First-principles data

We ran Stillinger-Weber (force field) on Cd4ZnSeTe4 (I-4m2) and found that its bulk modulus is 47 GPa.
We ran PET-OMAD-S+D3(BJ) (machine-learned potential) on SiSTe (P21/c) and found that its heat of formation is -0.3 eV atom⁻¹.
We ran r²SCAN on Ba4SrAu2S7O (Cm) (-1.5% biaxial strain parallel to (100)) and found that its calculated electronic band gap is 0.5 eV.
We ran rigid-ion Morse (force field) on CaMgO2 (calcium magnesium oxide) (P4/nmm) and found that its volume per atom is 13 Å3/atom.
When ZrVGe (P4/nmm) is calculated with AM05, the DOS near E_F (about ±0.4 eV) is 0.519 states/eV per atom.
When RuCu (P4/nmm) is calculated with optB86b-vdW, the DOS near E_F (about ±0.2 eV) is 0.864 states/eV per atom and the average v_F is 4.272 10⁵ m/s.
We ran GGA-PBEsol on YPt2Ge2 (I4/mmm) and found that its heat of formation is -0.8 eV atom⁻¹.
When TiWCoCu (Pmmm) is calculated with HSE, the DOS near E_F (about ±0.4 eV) is 0.611 states/eV per atom and the max. Γ phonon freq. (computed cell) is 345.7 cm-1.
We ran PET-MAD-S 1.6 (machine-learned potential) on HfZr2Al (I4/mmm) and found that its volume per atom is 21 Å3/atom.
We ran PET-OMat-S (machine-learned potential) on K2PtSeS (C2/c) and found that its bulk modulus is 30 GPa.
We ran BLYP on Mg3AlGaS6 (R3m) (remark: doubtful: the gap is so narrow that the bands may be inverted) and found that its hole effective mass (harmonic mean over directions) is 0.627 mₑ.
We ran GGA-PBEsol on Y2ZnSnN4 (Pm) (remark: without LO-TO splitting) and found that its highest-frequency Γ mode without LO–TO splitting is 604 cm-1.
We ran BLYP on BaRhAl6 (P4/mmm) and found that its DOS near E_F (about ±0.2 eV) is 0.388 states/eV per atom.
When AuBiS2 (R-3m) (+1.5% biaxial strain in (0001), no Poisson relaxation) is calculated with DSH, the calculated minimum direct energy gap is 2.544 eV.
We ran r²SCAN on TiIr7 (Fm-3m) (-1% biaxial strain parallel to (001)) (remark: without LO-TO splitting) and found that its highest-frequency Γ mode without LO–TO splitting is 221 cm-1.
When Zr2Si (dizirconium silicide) (I4/mcm) (-0.8% biaxial strain parallel to (001)) is calculated with PET-OMat-S (machine-learned potential), the volume per atom is 19 Å3/atom. Experiment gives unstrained Zr2Si (I4/mcm) a volume of 19.29 Å³/atom (diffraction).
When RuWO4 (I41md) is calculated with GGA-PBEsol, the DOS near E_F (about ±0.4 eV) is 0.219 states/eV per atom.
We ran LDA on CuGaSe2 (copper gallium diselenide) (P42/m) and found that its volume per atom is 24 Å3/atom. As measured, CuGaSe2 (I-42d) has a volume of 21.76 Å³/atom (293 K, diffraction).
When In7NP6 (I-4m2) is calculated with r²SCAN, the conduction-band effective mass is 0.06 mₑ.
We ran HSE03 on CsAg5Bi2 (P3m1) and found that its volume per atom is 29 Å3/atom.
We ran PET-OMAD-S (machine-learned potential) on Pt4Pd (R-3m) and found that its stiffness matrix element C44 is 31.85 GPa, its ν_VRH is 0.416, its v_L (polycrystal) is 3.986 km s⁻¹, its polycrystalline transverse sound velocity is 1.508 km s⁻¹ and its θ_D from the mean sound velocity is 207.1 K.
When ScTiPd2 (P4/mmm) is calculated with LDA, the DOS near E_F (about ±0.2 eV) is 1.217 states/eV per atom and the average v_F is 3.139 10⁵ m/s.
We ran vdW-DF3-opt1 on TlCdFI2 (P21/m) and found that its heat of formation is -1.3 eV atom⁻¹.
We ran vdW-DF-C09 on ZrSiO4 (I41/amd) (+4.5% biaxial strain in the (110) plane) and found that its E_strain is 39.95 meV per atom and its mean in-plane stress σ_∥ (positive = tensile) is 12.62 GPa.
We ran SCAN+rVV10 on Pt9Al2Sn (P-3m1) and found that its DOS near E_F (about ±0.4 eV) is 0.413 states/eV per atom.
When CsNaS (R-3m) is calculated with HSE, the calculated minimum direct energy gap is 2.905 eV.
We ran BEEF-vdW on Lu3Ni2Au (P4/mmm) and found that its calculated electronic band gap is 0.0 eV.
When NiV2O6 (nickel metavanadate) (C2/m) is calculated with PBEsol+U, the magnetic moment per atom is 0.2 Bohr magnetons per atom.
We ran r²SCAN on In3As2 (P-3m1) (remark: without LO-TO splitting) and found that its highest-frequency Γ mode without LO–TO splitting is 152 cm-1.
We ran r²SCAN on Sc2NiZn (P4/mmm) and found that its D_calc is 5.218 g cm⁻³, its mean nearest-neighbor separation is 2.772 Å, its a is 3.205 Å, its c-axis length is 6.628 Å and its mean bond length between the Zn site and its 12 nearest neighbours is 2.991 Å.
We ran HSE on SrPtCu4 (P-6m2) and found that its DOS near E_F (about ±0.2 eV) is 0.254 states/eV per atom.
When Nb3CuAu2Zn6 (Cmmm) is calculated with MACE-MPA-0 (machine-learned potential), the heat of formation is -0.1 eV atom⁻¹.